Calculated properties

tetragonal intermetallic HfZn2Al (space group No. 123), same cell size and shape as HfZn2Ga by GGA-PBEsol => computed band gap 0.0 eV
ZrRuCo5Ge6 (space group Cmm2) by GGA-PBEsol => formation energy -0.4 eV/atom
In4B2As3Sb3 (space group C2) by r²SCAN => volume 25 Å³/atom
Bi2TiAlO6 (space group Amm2), +2% uniaxial strain along [010] by GGA-PBEsol => density of states within about 0.2 eV of the Fermi level 0.370 states/eV per atom, spin polarisation near the Fermi level 40.29 %, largest spin moment on one atom 0.357 μB, energy relative to the unstrained cell 2.616 meV/atom, uniaxial stress, positive in tension 3.737 GPa
γ-Ni2SiO4, ferromagnetic configuration by HSEsol => computed band gap 4.3 eV
La2Pd2ZnSn (space group Pc) by GGA-PBEsol (remark: without LO-TO splitting) => highest zone-center phonon frequency 212 cm-1
orthorhombic TiNbSi2 (titanium niobium silicide) (space group No. 47), uniaxially strained by -3% along [010] by LDA => density of states within about 0.2 eV of the Fermi level 0.589 states/eV per atom, mean Fermi velocity 4.576 10⁵ m/s, energy relative to the unstrained cell 6.891 meV/atom, uniaxial stress, positive in tension -5.081 GPa
orthorhombic ZrTiSi4 (zirconium titanium silicide) (space group No. 22) by revPBE => computed band gap 0.0 eV
orthorhombic CdCsI2Br (space group No. 47), uniaxially strained by +2.4% along [010] by GGA-PBEsol => computed smallest direct gap 1.306 eV
wurtzite ZnS (space group P63mc), +1.2% shear strain between [11-20] and [1-100] by GGA-PBE => computed band gap 2.1 eV; vs lab value: unstrained ZnS (2H, P63mc): band gap = 3.91 eV (2 K, gap at Gamma)
trigonal Sc2Ge2Se5 (space group No. 164) by GW (G0W0 from PBE) => computed smallest direct gap 1.087 eV
orthorhombic Hf3ZrN4 (hafnium zirconium nitride) (space group No. 44), uniaxially strained by -1% along [010] by r²SCAN => longest distance from Hf to its first shell of neighbours 2.267 Å, mean transverse strain 0.183 %
SiGe5N8 (space group Pm), +1% biaxial strain in the (001) plane by rSCAN => computed smallest direct gap 2.520 eV
trigonal H2Sb2TiO6 (space group No. 164), same cell size and shape as H2Sb2ZrO6 by LDA+U => mean electron effective mass 0.53 m_e
trigonal Sn3Ge4C (space group No. 156), under biaxial strain of -1.5% in the (10-10) plane by GGA-PBE => computed band gap 0.0 eV
orthorhombic ZrTi2N3 (zirconium titanium nitride) (space group No. 71), (001) biaxial strain, ε∥ = +1%, ε⊥ = 0 by r²SCAN => computed band gap 0.0 eV
tetragonal PbCdH4 (lead cadmium hydride) (space group No. 123) by LDA => density of states within about 0.2 eV of the Fermi level 0.134 states/eV per atom
tetragonal BiHfBaNaO6 (space group No. 131) by GGA-PBE => energy relative to the F-43m order 0.116 meV/atom
trigonal InGa2As3 (indium gallium arsenide) (space group No. 156) by SevenNet-0 (machine-learned potential) => formation energy -0.3 eV/atom
NbWSe4 (space group P-6m2), -3.6% biaxial strain in the (0001) plane by LDA => lowest optical phonon at the zone centre (negative if imaginary) 29.33 cm⁻¹
MoO3 (molybdenum oxide), isolated sheet, biaxially strained in plane by +0.75% by LDA => hole mass (harmonic mean over directions) 1.193 m_e
trigonal InAlSb2 (indium aluminum antimonide) (space group No. 156), uniaxially strained by +1% along [11-20] by r²SCAN => computed band gap 0.8 eV
B1 YAs, uniaxially strained by -2.25% along [001] by GGA-PBE => volume 24 Å³/atom; vs lab value: unstrained YAs (Fm-3m): volume = 24.21 Å³/atom (diffraction)
cubic BaTiO3 (barium titanium oxide) (space group No. 221), same cell size and shape as SrTiO3 by PET-OMAD-S+D3(BJ) (machine-learned potential) (remark: without LO-TO splitting) => highest zone-center phonon frequency 523 cm-1; vs lab value: unstrained BaTiO3 (P4mm): highest zone-centre phonon = 519 cm⁻¹ (polycrystal, Raman)
rhombohedral SnSi11 (tin silicide) (space group No. 146) by r²SCAN => hole mass (harmonic mean over directions) 0.247 m_e, shear modulus (Hill average) 62.33 GPa, Young's modulus (Hill average) 151.9 GPa, elastic constant C11 183.1 GPa, elastic constant C12 49.77 GPa
hexagonal intermetallic MgAu2Al (space group No. 194), uniaxially strained by -2% along [0001] by GGA-PBE => volume 18 Å³/atom
orthorhombic Ta3Ge4Si2 (space group No. 21), uniaxially strained by +2% along [001] by GGA-PBEsol => volume 16 Å³/atom
tetragonal ZnSn3O4 (zinc tin oxide) (space group No. 107), uniaxially strained by +2% along [001] by PBE+D3(BJ) => static dielectric constant 16
tetragonal VCoSi2 (vanadium cobalt silicide) (space group No. 123) by PET-OMat-S (machine-learned potential) => volume 12 Å³/atom
tetragonal PbSnSeTe (space group No. 123), uniaxially strained by +3% along [001] by PET-OMAD-S (machine-learned potential) => volume 31 Å³/atom
CsKOs4O12 (space group I-4m2) by GGA-PBEsol => density 7.256 g/cm³, mean distance to the nearest neighbour 2.024 Å
monoclinic WTiMo2Te8 (tungsten titanium molybdenum telluride) (space group No. 6) by rev-vdW-DF2 => formation energy -0.2 eV/atom